DFT results

| crystal | space group | system | theory | remark | result | expt. |
|---|---|---|---|---|---|---|
| tetrataenite (NiFe) | - | (001)-plane biaxial strain: +2.4% | DFT (PBEsol) | - | strain normal to the (001) plane -2.411 % | - |
| tetragonal BaFe₂As₂ | - | under uniaxial strain of +0.8% in the [001] direction | DFT (PBEsol) | - | volume 18.9 Å³ per atom | unstrained BaFe2As2 (I4/mmm): volume = 20.43 Å³/atom (293 K, diffraction) |
| NaScFe₂O₄ | P4/mmm | - | r2SCAN meta-GGA | - | net moment 0.87 μB per atom | - |
| ordered Al₀.₅In₀.₅N | P4̄m2 | - | DFT-LDA | - | theoretical smallest direct gap 1.016 eV | Al0.5In0.5N (alloy, wurtzite, P63mc): optical gap = 2.56 eV (film, sputtered on sapphire, degenerate n-type 10^20-10^21 cm-3, Burstein-Moss shifted) |
| ordered InSb₀.₂₅As₀.₇₅ | P4̄3m | - | DFT-LDA | - | volume 28.9 Å³ per atom | - |
| LiBiZr₂S₆ | Pmm2 | - | HSE06@PBE | - | theoretical smallest direct gap 2.559 eV | - |
| HfSnO₄ | P4̄m2 | - | MACE-MPA-0 (machine-learned potential) | - | volume 11.5 Å³ per atom | - |
| KVS₂ | R3m | - | r2SCAN meta-GGA | - | largest spin moment on one atom 1.877 μB | - |
| ordered Hf₀.₅Zr₀.₅NF | P4̄m2 | under uniaxial strain of +3% in the [110] direction | HSE06@PBE | - | theoretical smallest direct gap 4.999 eV | - |
| δ2-MoN | - | uniaxial [11̄00] strain of +1.5%, laterally clamped | DFT (PBE) | - | theoretical band gap 0.00 eV | unstrained MoN (phase not stated): band gap = 0 eV (a metal, no gap) |
| Pb₂BiTaO₆ | Fm3̄m | - | DFT (PBE) | - | density 9.405 g/cm³; mean distance to the nearest neighbour 2.234 Å; lattice constant a 8.599 Å; mean distance from the Bi site to its 6 nearest neighbours 2.307 Å | - |
| HfNi₄Sn | F4̄3m | (001)-plane biaxial strain: -1% | r2SCAN meta-GGA | - | density 11.16 g/cm³; mean distance to the nearest neighbour 2.529 Å; shortest distance from Hf to its first shell of neighbours 2.812 Å; longest distance from Hf to its first shell of neighbours 2.952 Å; strain normal to the (001) plane 1.132 % | - |
| CuInS₂ | P3m1 | - | DFT (PBEsol) | - | energy relative to the I-42d structure 74.45 meV/atom | - |
| Si3C2Ge | P3m1 | at 6 GPa | DFT (PBEsol) | - | lattice constant a 3.025 Å; lattice constant c 18.87 Å; density 4.016 g/cm³; mean distance to the nearest neighbour 2.025 Å | - |
| B1 CaSe | - | - | DFT-LDA | - | volume 24.4 Å³ per atom | - |
| ordered Sr₀.₅Ca₀.₅FeBi₂ | P4mm | - | DFT (PBE) | not the ground state | spin polarisation near the Fermi level -43.94 %; largest spin moment on one atom 2.679 μB | - |
| hexagonal BN | - | (0001)-plane biaxial strain: +0.5% | HSE06@PBE | - | theoretical band gap 4.73 eV | unstrained BN (hexagonal, P63/mmc): band gap = 5.9 eV (direct) |
| B2 CoFe | Pm3̄m | (001) biaxial strain, ε∥ = -3.6%, ε⊥ = 0 | PET-OMat-S (machine-learned potential) | - | lowest optical phonon at the zone centre (negative if imaginary) 269.9 cm⁻¹ | - |
| GdPd₆As₄ | P6̄m2 | - | PBE+U | - | largest spin moment on one atom 6.910 μB | - |
| Ta₄Nb₃C₇ | R3̄m | (0001)-plane biaxial strain: -3% | DFT (PBEsol) | - | lattice constant a 3.047 Å; lattice constant c 55.12 Å; density 12.21 g/cm³; mean distance to the nearest neighbour 2.190 Å; shortest distance from C to its first shell of neighbours 2.185 Å; longest distance from C to its first shell of neighbours 2.206 Å | - |
| ordered In₀.₇₅Ga₀.₂₅As₀.₅Sb₀.₅ | P4̄m2 | - | PET-OMAD-S (machine-learned potential) | - | shear modulus (Hill average) 23.56 GPa; Young's modulus (Hill average) 60.75 GPa; elastic constant C11 85.12 GPa; elastic constant C12 21.17 GPa; elastic constant C13 37.89 GPa; elastic constant C33 68.41 GPa | - |
| TaSiGe2 | P-4m2 | - | r2SCAN meta-GGA | without LO-TO splitting | top optical phonon 327 cm⁻¹ | - |
| SrAl₂HfO₆ | P4/mmm | - | DFT (PBEsol) | - | lowest optical phonon at the zone centre (negative if imaginary) -219.2 cm⁻¹ | - |
| ScFeO3 | R-3 | on the lattice of GaFeO3 | DFT (PBE) | doubtful | theoretical band gap 1.07 eV | - |
| ordered W₀.₅Mo₀.₅S₂ | P6̄m2 | (0001)-plane biaxial strain: -1.2% | HSE06@PBE | - | theoretical smallest direct gap 2.405 eV | unstrained W0.5Mo0.5S2 (alloy, P63/mmc): smallest direct gap = 1.85 eV (photoluminescence) |
| GeSb₂STe₃ | - | sheet | LAK | doubtful | ionization potential 5.03 eV | - |
| Ge₃SSe₂ | P3̄m1 | - | DFT-LDA | - | lowest optical phonon at the zone centre (negative if imaginary) -96.48 cm⁻¹ | - |
| ordered Cd₀.₅Hg₀.₅Se₀.₅Te₀.₅ | P3m1 | - | PET-OMAD-S (machine-learned potential) | - | elastic constant C44 10.51 GPa; Poisson's ratio (Hill average) 0.373; longitudinal speed of sound in a polycrystal 3.003 km/s; transverse speed of sound in a polycrystal 1.353 km/s; elastic Debye temperature 144.0 K | - |
| Pb₂Zn₃S₄Se | R3m | - | LAK | - | theoretical band gap 0.78 eV | - |
| rutile (TiO₂) | - | (001) biaxial strain, ε∥ = +1%, ε⊥ = 0 | GFN1-xTB (tight binding) | - | theoretical band gap 1.51 eV | unstrained TiO2 (rutile, P42/mnm): band gap = 3.1 eV (bulk) |
| TiIn | Pm3̄m | - | vdW-DF-cx | doubtful | net moment 0.00 μB per atom | - |
| LiLaVO4 | P4/nmm | no spin | DFT (PBE) | - | volume 12.0 Å³ per atom | - |